When boron antimonide (#42) is calculated with LDA, the average volume per atom is 21.7 Å³ per atom.
When YTlSe2 (R-3m) is calculated with PBEsol, the C33 is 77.84 GPa, the C44 is 31.12 GPa, the Poisson's ratio (Hill) is 0.256, the polycrystalline longitudinal elastic wave velocity v$_{l}$ is 3.438 km/s, the polycrystalline shear wave velocity is 1.968 km/s and the Debye temperature from elastic wave velocities is 214.9 K.
When vacancy-ordered double perovskite cesium hexaiodotellurate(IV) is calculated with SevenNet-l3i5 (machine-learned potential), the average volume per atom is 49.3 Å³ per atom.
When rock-salt strontium monoselenide (#225) is calculated with GW (G0W0@PBE), the computed lowest direct bandgap is 4.115 eV. Experimentally, it has a smallest direct gap of 4.47 eV (NaCl type, single crystal, 2 K, direct gap at X point).
When HfMoN (#156) is calculated with PBE (remark: doubtful: it includes the strain energy of another functional's geometry), the ΔH$_{f}$ is -0.75 eV per atom.
When LuPd$_{3}$ (#221) is calculated with PET-OMAD-S (machine-learned potential) (remark: without LO-TO splitting), the highest Γ-point phonon frequency is 169 cm-1.
We ran PBEsol on antifluorite dilithium sulfide (under biaxial strain of +1.2% in the (111) plane) and found that its a is 5.691 Å, its ρ is 1.656 g/cm³, its average nearest-neighbor distance ⟨d$_{NN}$⟩ is 2.443 Å, its shortest S nearest-neighbour distance is 2.443 Å, its longest center-to-vertex distance in the S coordination polyhedron is 2.471 Å and its (111) out-of-plane strain is -0.523 %. Measurements on unstrained Li2S (Fm-3m) find a density of 1.66 g/cm³ (given as specific gravity). Measurements on unstrained Li2S (antifluorite, Fm-3m) find a = 5.708 Å.
We ran PBEsol on Ti$_{2}$Ga (#194) and found that its c-axis resistivity scaling figure of merit (ρ$_{0λ}$) is 6.027 10⁻¹⁶ Ω m².
When cubic trilithium antimonide is calculated with PBEsol, the a is 6.491 Å, the ρ is 3.463 g/cm³, the average nearest-neighbor distance ⟨d$_{NN}$⟩ is 2.811 Å, the shortest Sb nearest-neighbour distance is 2.811 Å and the longest center-to-vertex distance in the Sb coordination polyhedron is 2.811 Å. In the lab, it shows a = 6.559 Å (β, cubic) and a density of 3.29 g/cm³ (β).
When SbAl (#141) is calculated with rev-vdW-DF2, the average volume per atom is 24.5 Å³ per atom. In experiments on SbAl (F-43m), the volume is 28.86 Å³/atom (diffraction).
When Sn$_{3}$Se$_{2}$Te (#164) is calculated with PET-OMAD-S (machine-learned potential), the lowest optical-branch frequency at the BZ center (negative for an imaginary mode) is 28.37 cm-1.
We ran SevenNet-0 (machine-learned potential) on NbRuAl$_{2}$ (#119) and found that its average volume per atom is 15.5 Å³ per atom.
When Zn$_{3}$STe$_{2}$ (#119) is calculated with GLLB-SC, the computed bandgap is 1.94 eV.
We ran SevenNet-0 (machine-learned potential) on trigonal yttrium oxide fluoride (pressure: 5 GPa) and found that its average volume per atom is 13.0 Å³ per atom. Experiment gives YOF (R-3m) at ambient pressure a volume of 13.10 Å³/atom (diffraction).
When TaW$_{7}$ (#229) is calculated with MACE-MPA-0 (machine-learned potential), the ΔH$_{f}$ is -0.05 eV per atom.
When BeHgZnTe$_{3}$ (#156) is calculated with r2SCAN, the computed lowest direct bandgap is 0.976 eV.